Mn9SiGe2 in P-3m1, No. 164 was studied in vdW-DF-C09, where its magnetic moment per atom equals 1.68 μB per atom. Within HSE06, NiRh3 in I4/mmm, No. 139 is found to have a magnetic moment per atom of 0.53 μB per atom. PtU2C2 in I4/mmm, No. 139 was studied in r2SCAN, where its magnetic moment per atom equals 0.60 μB per atom. Within r2SCAN, NiCoV2Si2(11-20) in R-3m, No. 166 (7.6 Å film) is found to have a magnetic moment per atom of 0.47 μB per atom. NbTaFeO6 in Cm, No. 8 was studied in LDA, where its magnetic moment per atom equals 0.44 μB per atom. Within PBEsol, MnTiBa2Se6 in P-3m1, No. 164 is found to have a magnetic moment per atom of 0.28 μB per atom. FeNb2(100) in I4/mcm, No. 140 (6.0 Å film) was studied in r2SCAN, where its magnetic moment per atom equals 0.73 μB per atom. Within HSE06, a film with its surfaces parallel to the (11-20) planes of Cu2CeLiP2 (about 8 Å thick, with La for the outermost Ce) is found to have a magnetic moment per atom of 0.08 μB per atom. Within r2SCAN, CrTi4Ge3(101) in I4/mcm, No. 140 (6.6 Å film) (remark: doubtful) is found to have a magnetic moment per atom of 0.02 μB per atom. Within HSE06, Ni3Au3Co in Imm2, No. 44 is found to have a magnetic moment per atom of 0.69 μB per atom. double perovskite ReLa2LiO6(010) (11.3 Å film) was studied in HSE06, where its magnetic moment per atom equals 0.20 μB per atom. Ga2ZnV(100) in I-4m2, No. 119 (9.1 Å film) was studied in LDA, where its magnetic moment per atom equals 0.14 μB per atom. Within r2SCAN, Ni3Rh4Ge(100) in I4/mmm, No. 139 (7.6 Å film) is found to have a magnetic moment per atom of 0.65 μB per atom. Within r2SCAN0, MnTi3O8 in Cm, No. 8 is found to have a magnetic moment per atom of 0.25 μB per atom. Within rev-vdW-DF2+SOC, rhombohedral chromium trichloride is found to have a magnetic moment per atom of 0.75 μB per atom. When CrCl3 (R-3) is measured, the saturation moment per atom is 0.72 μB (in a saturating field, magnetometry). Within rev-vdW-DF2+U, Ga2Tb in P6/mmm, No. 191 is found to have a magnetic moment per atom of 2.07 μB per atom.